monoclinic RhPt8Pd2 (C2/m) was studied in HSE12s, where its calculated band gap equals 0.00 eV. A (1 0 1)-oriented surface of tetragonal VW2Cr3 (P4/mmm) (11.2 Å slab) was studied in r2SCAN meta-GGA, where its calculated band gap equals 0.00 eV. orthorhombic Cs2Rb2TeSe (Imma) was studied in DSH, where its calculated band gap equals 3.69 eV. A (1 0 0)-oriented surface of orthorhombic GeO2 (Pnma) (7.2 Å slab) was studied in evGW0@r2SCAN, where its calculated band gap equals 5.84 eV. When bulk GeO2 (rutile, P42/mnm) is measured, the band gap is 4.68 eV (10 K, optical absorption).